Computed values

With r2SCAN+rVV10, we obtain for Li2BeF4 (Ama2) a volume of 12 Å³/atom. In the lab, Li2BeF4 (R-3) shows a volume of 10.82 Å³/atom (diffraction).